Simulation summary

* TaWCN (space group R3m, #160): r2SCAN meta-GGA electronic DOS in a window of about ±0.2 eV centered on the Fermi energy 0.293 states/eV per atom, mean Fermi velocity ⟨vF⟩ 7.055 10⁵ m/s
* GeTi₂O₆ (space group C222, #21): GGA-PBE calculated band gap 3.68 eV
* SnSSe, 2D sheet: HSE06@PBE (remark: doubtful) EA 4.92 eV
* ordered Zr₀.₅Ti₀.₅Si (space group P2/m, #10): GGA-PBE ΔHf -0.54 eV per atom
* Ca2CrMoO8 (space group I-4m2): r2SCAN meta-GGA (remark: doubtful) lattice parameter along the a axis 7.318 angstrom, cell parameter along the c axis 6.447 angstrom, mass per unit volume 3.425 g/cm3, average nearest-neighbor distance ⟨dNN⟩ 1.823 angstrom
* Sn₂LaTaO₆ (space group C2/m, #12): SevenNet-l3i5+D3(BJ) (machine-learned potential) K0 91 GPa
* ThAu2 (space group P6/mmm), at 3 GPa: LDA+U (remark: doubtful) mean Fermi velocity ⟨vF⟩ 4.570 10⁵ m/s
* Zr4S3SeTe4 (space group P3m1): rev-vdW-DF2 electronic DOS in a window of about ±0.4 eV centered on the Fermi energy 0.245 states/eV per atom
* rock-salt LiCl (space group Fm-3m), +4.5% biaxial strain in the (110) plane: GGA-PBE average electron effective mass 0.47 m₀
* Fe4PtNi5 (space group P2/m): EAM (force field) (remark: without LO-TO splitting) top zone-centre optical mode 302 cm⁻¹
* WTiV₂O₈ (space group P2/m, #10), at 4 GPa: GGA-PBE calculated band gap 0.00 eV
* ordered Sc₀.₇₅Ga₀.₂₅N (space group P4/mmm, #123): r2SCAN meta-GGA ΔHf -1.65 eV per atom
* ZrTi3O8 (space group C222): r2SCAN meta-GGA (remark: doubtful) hole conductivity effective mass (directional harmonic mean) 2.578 m₀
* ordered GaAs₀.₅Sb₀.₅ (space group P3m1, #156): r2SCAN meta-GGA cell volume per atom 25.8 A^3/atom
* delta-molybdenum mononitride (space group P6₃mc, #186): rev-vdW-DF2 electronic DOS in a window of about ±0.4 eV centered on the Fermi energy 0.391 states/eV per atom
* Sr₃NiO₄F (space group I4/mcm, #140): PBE+U ΔHf -2.69 eV per atom
* ordered Cd₀.₂Zn₀.₈S₀.₈Te₀.₁Se₀.₁ (space group Pm, #6), +1.5% uniaxial strain along [100]: PET-OMat-S (machine-learned potential) cell volume per atom 22.7 A^3/atom
* Sr2OCl2 (space group Cmmm): mBJ average electron effective mass 0.82 m₀
* ordered Mg₀.₅Zn₀.₂₅Cd₀.₂₅O (space group P4̄m2, #115): PBE+D3 (remark: doubtful) hole conductivity effective mass (directional harmonic mean) 0.743 m₀
* Ta₃CrSe₈, 2D sheet: DFT-LDA ΔHf -0.67 eV per atom
* NiCuAl₂ (space group Imm2, #44), -0.5% uniaxial strain along [001]: GGA-PBEsol lattice parameter along the a axis 2.752 angstrom, unit cell dimension b 7.780 angstrom, cell parameter along the c axis 4.712 angstrom, mass per unit volume 5.799 g/cm3, average nearest-neighbor distance ⟨dNN⟩ 2.479 angstrom, distance from nickel to the closest atom in its first coordination shell 2.474 angstrom
* ordered In₀.₇₅Ga₀.₂₅Se₀.₇₅S₀.₂₅, 2D sheet, -1.5% biaxial strain in its plane: r2SCAN meta-GGA lowest zone-center optical phonon frequency (negative if imaginary) 44.08 cm⁻¹
* NaH4N3C3O4 (space group P-1), +1% uniaxial strain along [001]: PBE+D3(BJ) longest O–X distance (X = first-shell neighbor) 1.260 angstrom, avg. transverse strain εT -0.326 %
* B2 MgAg (space group Pm-3m), at 6 GPa: r2SCAN+rVV10 cell volume per atom 16.5 A^3/atom [experiment: MgAg (Pm-3m) at ambient pressure: volume = 17.64 Å³/atom (diffraction)]
* TaNb₂VO₁₀ (space group Amm2, #38), +1% biaxial strain in the (100) plane: GGA-PBEsol longest O–X distance (X = first-shell neighbor) 1.996 angstrom, relative change in the (100) interplanar spacing -0.065 %
* Ta₅VC₆ (space group P3̄m1, #164): PET-MAD-S 1.6 (machine-learned potential) lowest zone-center optical phonon frequency (negative if imaginary) 68.80 cm⁻¹
* ordered In₀.₅Ga₀.₅As (space group P3m1, #156): r2SCANh calculated lowest direct band-gap energy E_dir 0.535 eV [experiment: In0.5Ga0.5As (alloy, F-43m): band gap = 0.72 eV (polycrystal, 300 K, direct, n = 5e16 to 2.5e18 cm-3, photoconductivity)]
* HfZrCSe (space group R3m), -1.2% biaxial strain in the (0001) plane: GGA-PBEsol relative change in the (0001) interplanar spacing 0.855 %
* PtPb₄ (space group P4/nbm, #125), at 6 GPa: PET-OMAD-S (machine-learned potential) cell volume per atom 24.4 A^3/atom [experiment: PtPb4 (P4/nbm) at ambient pressure: volume = 26.55 Å³/atom (diffraction)]
* tungsten diselenide (space group P4₂/mnm, #136): DFT-LDA electronic DOS in a window of about ±0.2 eV centered on the Fermi energy 0.640 states/eV per atom
* LuAlSe₃ (space group C2/m, #12): MACE-MPA-0 (machine-learned potential) (remark: without LO-TO splitting) top zone-centre optical mode 322 cm⁻¹
* Sr3HfZr2O9 (space group P4/mmm): GGA-PBE cell volume per atom 14.4 A^3/atom